{"formula": "β-InSe", "sg": "P63/mmc", "case": "Sb substituting for Se, 1 in 16", "xc": "PBE0", "computed widest gap near the Fermi level [eV]": 0.805, "computed gap between filled and empty levels [eV]": 0.000, "lab value": "InSe (P63/mmc): band gap = 1.34 eV (as the energy of the lowest free exciton, at 17 K, by optical absorption, on a single crystal)"}